Computed values

According to r2SCAN, PbZrS3 in Pm-3m has an onset of strong absorption (10 per μm) of 1.739 eV, a reflectance at 589 nm of 45.75 %, a refractive index at 589 nm of 4.689, an extinction coefficient at 589 nm of 1.486, a refractive index at 193 nm of 1.153 and an extinction coefficient at 193 nm of 1.347. At the HSE06 level, triclinic Cr3Se4 in P-1 shows a largest spin moment on one atom of 3.436 μB. Experimentally, Cr3Se4 (C2/m) has an ordered moment of 3 μB (for Cr, 4.2 K, Cr II site). According to DD-r2SCANH, monoclinic C2H8IN in C2/m (at 4.5 GPa) has a calculated smallest direct gap of 7.197 eV. At the r2SCAN level, thortveitite-type Mg2As2O7 in C2/m (+2% uniaxial strain along [010]) shows a lattice constant a of 6.495 Å, a lattice constant b of 8.708 Å, a lattice constant c of 4.749 Å, a density of 3.944 g/cm³, a mean distance to the nearest neighbour of 1.756 Å and a shortest distance from O to its first shell of neighbours of 1.683 Å. As measured, Mg2As2O7 (C2/m) has a = 6.567, b = 8.524, c = 4.739 Å (X-ray diffraction, on the paper's own axes). As measured, unstrained Mg2As2O7 (thortveitite type, C2/m) has a density of 4.004 g/cm³ (X-ray density).